{"formula": "Hg1 O4 Zn3", "sg": "Pmn2_1, No. 31", "xc": "HSE06", "calculated direct gap Eg^dir [eV]": 1.23, "calculated band-gap energy (incl. SOC) [eV]": 1.22}
{"formula": "Ga2 Sr1 Te4", "sg": "I-4, No. 82", "xc": "HSE06", "calculated direct gap Eg^dir [eV]": 2.59, "calculated band-gap energy (incl. SOC) [eV]": 2.16, "ρ [g/cc]": 4.96, "signed distance to the hull of all other phases (positive above) [meV/atom]": 53, "experimental value": "Ga2 Sr1 Te4 (I4/mcm): band gap 0.93 eV (powder, 295 K, diffuse reflectance)"}
{"formula": "Ag2 Cd1 Ge1 Se4", "sg": "Pc, No. 7", "xc": "HSE06", "calculated direct gap Eg^dir [eV]": 1.27}
{"formula": "K3Cu(CN)4", "sg": "R3c", "xc": "r²SCAN+rVV10", "calculated direct gap Eg^dir [eV]": 4.30}
{"formula": "rock-salt lead telluride", "xc": "HSE06", "calculated direct gap Eg^dir [eV]": 1.18, "experimental value": "smallest direct gap 0.32 eV (rocksalt, 300 K, direct)"}
{"formula": "La1 Nb1 O6 Ti1", "sg": "P312, No. 149", "xc": "HSE06", "calculated direct gap Eg^dir [eV]": 5.14}
{"formula": "Cr1 O4 Zr1", "sg": "I4_1/amd, No. 141", "xc": "r²SCAN+U", "calculated direct gap Eg^dir [eV]": 1.26, "calculated band-gap energy (incl. SOC) [eV]": 0.70}
{"formula": "Sr3Al2O6", "sg": "R-3", "xc": "PBE0", "calculated direct gap Eg^dir [eV]": 5.69, "calculated band-gap energy (incl. SOC) [eV]": 5.66, "ρ [g/cc]": 4.06, "signed distance to the hull of all other phases (positive above) [meV/atom]": 28, "experimental value": "Sr3Al2O6 (Pa-3): band gap 6.3 eV"}